First-principles data

compound & space group & case & functional & result & measured \\
\hline
MgHgSi2As4 & I-4 & - & strained cells' stresses (r2SCAN) & longitudinal elastic stiffness given to AMSET 112 GPa & - \\
Ba3IrO6 & C2/m & - & r2SCAN & atomic volume 16.8 Å³ per atom & - \\
AgAl(AsO$_4$)F & Pnna, #52 & - & r2SCAN+rVV10 & E$_{form}$ -2.03 eV atom⁻¹ & - \\
K2(NO3)(N3) & Pmn21 & - & r2SCAN+rVV10 & magnetic moment per atom 0.00 μB/atom & - \\
chalcopyrite CuBSe$_2$ & - & - & r2SCAN & modulus of elasticity in shear 54 GPa; Young's modulus E 137 GPa & - \\
CrVO2(OH)2 & C2/m & - & r2SCAN+U+rVV10 & E$_{form}$ -1.96 eV atom⁻¹ & - \\
CoSn & P6/mmm, #191 & - & r2SCAN & magnetic moment per atom 0.00 μB/atom & - \\
Ag$_3$AuGa$_4$Te$_8$ & P1, #1 & - & r2SCAN+rVV10 & E$_{form}$ -0.28 eV atom⁻¹ & - \\
Ag4AsSe4Cl & P4/n & - & HSE06 & calculated minimum direct band gap 1.45 eV; calculated band gap with SOC 1.26 eV & - \\
Be$_3$MnSe$_4$ & I$\bar{4}$2m, #121 & - & HSE06 & calculated VBM–CBM gap 3.13 eV & - \\
Li$_3$NiIr$_5$Zn (100) surface & Cm, #8 & no spin & PBEsol & surface energy σ 1.69 J/m2 & - \\
Ba$_3$SrNiO$_5$ & P4/nmm, #129 & - & r2SCAN+U & calculated minimum direct band gap 2.12 eV & - \\
CsAsO3 & P-421c & - & r2SCAN & calculated minimum direct band gap 4.30 eV & - \\
MnAl$_2$Sb$_2$Te & P3m1, #156 & - & r2SCAN+rVV10 & mass density 4.47 g cm⁻³; energy above the convex hull of competing phases 31 meV atom⁻¹; cohesive energy 3.49 eV atom⁻¹ & - \\
CH$_2$ClF (111) surface & P2$_1$, #4 & - & r2SCAN+rVV10 & surface energy σ 0.16 J/m2 & - \\
Lu$_2$ScAlB$_2$TeO$_{12}$ & R3, #146 & temperature: 300 & Boltzmann equation in PET-MAD, on a structure that the potential relaxed and DFT didn't & orientationally averaged κ$_{ph}$ at T = 300 K from the BTE with MLIP force constants 7.11 W/m-K; BTE-calculated κ$_{latt}$ in the direction of easiest heat flow at 300 K (ML interatomic potential) 7.77 W/m-K; Boltzmann-transport lattice thermal conductivity κ$_l$ along the poorest-conducting direction at 300 K from a machine-learned force field 5.78 W/m-K; MLIP-based Boltzmann-transport lattice thermal conductivity anisotropy (highest/lowest direction) at 300 K 1.34; directionally averaged lattice thermal conductivity κ$_L$ of the isotopically pure crystal at 300 K from the phonon BTE with an ML potential 7.16 W/m-K; phonon ⟨Γ/ω⟩ at 300 K (MLIP, BTE) 1.29 % & - \\
MgGaSiN$_3$ & Cc, #9 & - & r2SCAN & modulus of elasticity in shear 112 GPa; Young's modulus E 281 GPa & - \\
SmPd5Au4 & P4/m, No. 83 & - & r2SCAN & atomic volume 17.1 Å³ per atom & - \\
Sr$_{21}$La$_6$O$_{26}$ & P1, #1 & - & r2SCAN & mass density 5.50 g cm⁻³; energy above the convex hull of competing phases 55 meV atom⁻¹; cohesive energy 5.45 eV atom⁻¹; density of states at the Fermi energy 0.03 per eV per atom & - \\
ThPa$_2$Te$_3$ (113) surface & Cmcm, #63 & - & r2SCAN+rVV10 & surface energy σ 0.86 J/m2 & - \\
MnNi$_7$ (111) surface & Fm$\bar{3}$m, #225 & - & r2SCAN & surface energy σ 2.09 J/m2 & - \\
ZrTiRu2Ir2Al2 & P-4m2, No. 115 & elements: Ti and Zr & HSE06 & minimum Ti/Zr site-exchange energy 0.04 eV & - \\
ScGa$_3$S$_6$ & P$\bar{3}$1c, #163 & - & r2SCAN & r2SCAN full-QHA average linear CTE at 300 K 12.2 10⁻⁶/K; absolute ratio of negative- to positive-Grüneisen mode contributions to thermal expansion at 300 K, calculated with r²SCAN 0.00 % & - \\
delafossite CuCoO$_2$ & - & - & r2SCANh & E$_{form}$ -1.17 eV atom⁻¹ & - \\
Er$_5$Hg$_2$Te$_2$ & Cmce, #64 & - & r2SCAN+rVV10 & E$_{form}$ -0.98 eV atom⁻¹ & - \\
ordered Ga$_{0.25}$Al$_{0.75}$Sb & P$\bar{4}$3m, #215 & temperature: 300 & r2SCAN+rVV10 & κ$_{ph}$ ∥ c (300 K, BTE, r2SCAN) 41.29 W/m-K & - \\
PdAgAu & I4$_1$/amd, #141 & - & r2SCAN & mass density 13.80 g cm⁻³; energy above the convex hull of competing phases -2 meV atom⁻¹; cohesive energy 3.57 eV atom⁻¹; density of states at the Fermi energy 0.25 per eV per atom & - \\
MgHfNbN$_3$ & Imm2, #44 & - & PBEsol & modulus of elasticity in shear 176 GPa; Young's modulus E 429 GPa & - \\
CaCu$_4$Au & F$\bar{4}$3m, #216 & - & r2SCAN & bandwidth of hyperbolic dispersion 0.00 eV; chroma √(a*² + b*²) 5; L* 80; a* (+ red, − green) 4; b* value 2; minimum plasma energy over polarizations 5.28 eV & - \\
C-type Y$_2$O$_3$ & - & - & r2SCAN & atomic volume 14.9 Å³ per atom & volume 15.07 Å³/atom (298 K, diffraction) \\
GaHf2(CN2)N3 & P-6m2 & - & r2SCAN & atomic volume 12.0 Å³ per atom & - \\
Ag$_3$Au$_3$In (001) surface & Ama2, #40 & - & r2SCAN & surface energy σ 0.75 J/m2 & - \\